First-principles data

Q: What does DFT-PBE give for the (10-10) surface plane of KAlMo2O8 (potassium aluminum molybdate) (P-3m1) (4.9 Å film)?
A: The calculated band-gap energy is 0.5 eV.

Q: What does DFT-PBEsol give for Ba4Ta2O9 (P63/m)?
A: The lattice constant a is 6.078 Å and the unit-cell edge length c is 16.55 Å.
In experiments on it, a = 6.189, c = 16.128 Å (diffraction).

Task: estimate the WC result for Hf12CoAgBi4 (P-62m) (remark: doubtful: it includes the strain energy of another functional's geometry).
Answer: ΔE_f -0.2 eV per atom

Task: estimate the RPBE result for BaAl4 (I4/mmm) (remark: doubtful: it includes the strain energy of another functional's geometry).
Answer: ΔE_f -0.2 eV per atom
Experiment gives BaAl4 (I4/mmm) a formation enthalpy of -28 kcal/mol, or -0.243 eV/atom (298 K).

Task: estimate the HSE06@PBE result for the (100) surface of ZrO2 (P42/nmc) (9.0 Å film).
Answer: E_vac − E_CBM 1.4 eV
In experiments on ZrO2 (phase not stated), the electron affinity is 2.07 eV.

Q: What does DFT (LDA) give for a neutral Al vacancy in NbRu2Al (P4/mmm) (32-atom cell)?
A: The average outward displacement of the defect's nearest neighbors is 0.013 Å and the maximum host-atom displacement is 0.073 Å.

Q: What does MS2 give for a neutral C antisite on the Si site in wurtzite silicon carbide (36-atom cell, C-rich) (remark: doubtful: it includes the strain energy of another functional's geometry)?
A: The ΔE_f is 3.1 eV.

Task: estimate the DFT-PBE result for a thin (0001)-oriented layer of Ga2O3 (gallium oxide) (about 9 Å thick).
Answer: ionization energy 6.9 eV

Task: estimate the optB88-vdW result for β-nickel monoaluminide.
Answer: average DOS within approximately ±0.4 eV of the Fermi level 0.435 states/eV per atom

Q: What does DFT-HSE06 give for α-quartz germanium dioxide?
A: The calculated largest gap near E_F is 5.092 eV and the calculated ε(lowest unoccupied) − ε(highest occupied) is 5.092 eV.
Measurements on GeO2 (P3121) find a band gap of 6.6 eV (hexagonal, quartz type).

Task: estimate the HSE06@PBE result for the (111) surface plane of vacancy-ordered double perovskite cesium hexachlorostannate (Fm-3m) (18.6 Å film).
Answer: calculated direct gap E_g,dir 4.147 eV
Experiment gives bulk Cs2SnCl6 (vacancy-ordered double perovskite, Fm-3m) a band gap of 3.9 eV.

Task: estimate the vdW-DF-cx result for a free-standing 2D crystal of rhombohedral chromium(III) chloride (1 layer).
Answer: ionization energy 6.5 eV

Task: estimate the DFT-r2SCAN result for HfZr3C2N2 (Cmmm).
Answer: average DOS within approximately ±0.4 eV of the Fermi level 0.239 states/eV per atom

Q: What does rev-vdW-DF2 give for A7 phosphorus (R-3m) (remark: doubtful: differences from other cells or methods may come from unequal k-meshes, smearings or other settings)?
A: The bulk modulus B_0 is 65 GPa.
When it is measured, the bulk modulus is 46 GPa (rhombohedral, powder, high-pressure phase, extrapolated to zero pressure, diamond anvil XRD).

Q: What does DFT (LDA) give for a free-standing 2D crystal of ZrTiTe4 (P2/m) (1 layer) (remark: doubtful: it includes the strain energy of another functional's geometry)?
A: The ΔE_f is -0.7 eV per atom.

Task: estimate the DFT (LDA) result for GaAl4P4As (Cm).
Answer: calculated largest gap near E_F 1.419 eV and calculated ε(lowest unoccupied) − ε(highest occupied) 1.419 eV

Q: What does DFT-r2SCAN give for the (001) surface plane of Pt2Mo-type VNi2 (3.7 Å film)?
A: The average DOS within approximately ±0.2 eV of the Fermi level is 1.906 states/eV per atom.

Q: What does DFT-HSE06 give for the (0001) surface plane of Y2O3 (yttrium oxide) (R-3c) (10.1 Å film)?
A: The calculated band-gap energy is 3.4 eV.
In the lab, bulk Y2O3 (Ia-3) shows a band gap of 5.6 eV (approximate).

Q: What does vdW-DF-cx give for the (010) surface plane of Cs2KRbS6 (Cm) (11.4 Å film)?
A: The calculated direct gap E_g,dir is 1.520 eV.

Q: What does DFT-r2SCAN give for the (0001) surface plane of ilmenite nickel titanate (R-3) (9.0 Å film) (remark: not the ground state)?
A: The E_vac − E_CBM is 6.3 eV.

Q: What does PW91 give for a sheet of ZnIn2S4 (remark: doubtful)?
A: The vacuum work function is 6.6 eV.

Q: What does DFT (LDA) give for BaCaSn2O6 (Fm-3m) (remark: doubtful: it includes the strain energy of another functional's geometry)?
A: The mixing energy relative to BaSnO3 and CaSnO3 in the Pm-3m structure is 8.779 meV per atom.

Task: estimate the DFT-PBEsol result for the (110) surface plane of LaOBiTe2 (P4/nmm) (4.2 Å film) (remark: doubtful: the cells may differ in a second way, such as a distortion that only some of them made, so their differences needn't come from the stated change).
Answer: calculated direct gap E_g,dir 0.624 eV

Task: estimate the rVV10 result for ThSe3 (thorium triselenide) (P21/m).
Answer: calculated band-gap energy 1.0 eV

Q: What does DFT (LDA) give for the (010) surface plane of TlBiCl4 (Cmmm) (10.1 Å film)?
A: The calculated direct gap E_g,dir is 1.909 eV.

Task: estimate the r2SCAN+rVV10 result for a free-standing 2D crystal of Mo2SeS3 (Cm) (1 layer) (remark: doubtful).
Answer: ionization energy 5.8 eV

Task: estimate the DFT (LDA) result for Mo2Re (Fmmm).
Answer: average DOS within approximately ±0.2 eV of the Fermi level 0.891 states/eV per atom and average v_F 6.527 10⁵ m/s

Task: estimate the DFT-PBE result for a neutral O interstitial in Sn2Si3 (Cm) (30-atom cell).
Answer: average DOS within approximately ±0.4 eV of the Fermi level 0.177 states/eV per atom

Task: estimate the DFT-PBEsol result for the (010) surface plane of Nb2Cr2CN (P21/m) (6.1 Å film).
Answer: surface energy 3.3 J m⁻²

Task: estimate the PBE+D3(BJ) result for P substituting for Se in 1T-PtSe2 (P-3m1) (under -1.5% of biaxial strain in the (0001) plane, 1 in 18).
Answer: lattice constant a 3.715 Å, unit-cell edge length c 4.870 Å, doped-site bond distance d_avg, averaged over the 3 nearest neighbours 2.403 Å and change in cell volume per atom -1.283 %

Q: What does DFT-PBEsol give for a thin (111)-oriented layer of HfIr3 (about 9 Å thick, with V for the outermost Hf)?
A: The calculated band-gap energy is 0.0 eV.

Q: What does MS2 give for a free-standing 2D crystal of VSn2S2Se4 (C2/m) (1 layer)?
A: The total magnetic moment per atom is 0.1 μB per atom.